Simulation summary

In experiments on BaMn2As2 (I4/mmm), the band gap is 0.86 eV (single crystal, infrared transmission).
Q: What does HSE06 hybrid DFT give for BaMn2As2 in I4/mmm?
A: The calculated band gap is 1.04 eV.

Task: estimate the r2SCAN meta-GGA result for orthorhombic LaGaAs2 in Cmc21 (remark: without LO-TO splitting).
Answer: top optical phonon 265 cm-1

Task: estimate the r2SCAN meta-GGA result for tetragonal Ti4VN4 in I4/m.
Answer: bulk modulus 226 GPa

Task: estimate the a photodiode's simulation (drift-diffusion, with HSE06's gap and carriers and r²SCAN+rVV10's spectrum) result for hexagonal RbNbS2 in P-6m2 (wavelength: 850, thickness: 1500, diameter: 20, bias: 2, gap: HSE06, bands: hse06).
Answer: photodiode bandwidth 5.13 GHz, quantum efficiency at 850 nm 100 %, bandwidth-efficiency product 5.13 GHz and saturation current density 277.5 A/cm²

Task: estimate the r2SCAN meta-GGA result for hexagonal KBeH3 in P63/mmc (temperature: 300).
Answer: lattice thermal conductivity along c at 300 K by the Boltzmann equation in r2SCAN 16.16 W/(m K)

Task: estimate the r2SCAN meta-GGA result for AlHf7N8 in P3m1.
Answer: width of the clear window above the lowest plasmon 0.00 eV, width of the hyperbolic range of photon energy 0.34 eV, chroma C* 16, lightness L* 94, redness a* -2 and yellowness b* 16

Q: What does r2SCAN meta-GGA give for tetragonal CoNiSi4 in P4/mmm?
A: The shear modulus is 89 GPa and the Young's modulus is 230 GPa.

Task: estimate the r2SCAN meta-GGA result for Li2Ni3SiO6 in C2/m.
Answer: calculated least direct gap 2.15 eV

Task: estimate the r²SCAN+rVV10 result for InAlP2 in Pmn21.
Answer: bulk modulus 81 GPa

Q: What does r²SCAN+rVV10 give for the (100) face of tetragonal SnSb2 in P4/mmm?
A: The surface energy is 0.47 J/m2.

Task: estimate the r2SCAN meta-GGA result for TmCuO2 in R-3m.
Answer: volume 14.6 Å³/atom

Task: estimate the r2SCAN meta-GGA result for DyCoGa5 in P4/mmm (remark: 4f moments left out).
Answer: net moment 0.00 μB/atom

Task: estimate the r²SCAN+rVV10 result for orthorhombic CsDySb2Te5 in Pnma.
Answer: bulk modulus 26 GPa

Task: estimate the r2SCAN meta-GGA result for WP in P-6m2.
Answer: spin polarisation of the current, negative for the minority spin 0.00 %, lowest plasma frequency of any direction 5.60 eV, highest plasma frequency of any direction 6.72 eV, resistivity times mean free path 10.6 10⁻¹⁶ Ω m², resistivity times mean free path, along the best axis 8.2 10⁻¹⁶ Ω m² and resistivity times mean free path, along the worst axis 12.3 10⁻¹⁶ Ω m²

Q: What does r²SCAN+U give for tetragonal Nb3V5O20 in P4?
A: The volume is 12.9 Å³/atom.

Task: estimate the G0W0 from r²SCAN result for rhombohedral Na4ZnP2 in R-3m.
Answer: complexity factor of the electrons by G0W0 1, electron mass by G0W0, in the lightest direction 0.21 mₑ, electron mass by G0W0, in the heaviest direction 0.24 mₑ, assured complexity factor of the electrons by G0W0 1 and assured density-of-states mass of the electrons by G0W0 0.22 mₑ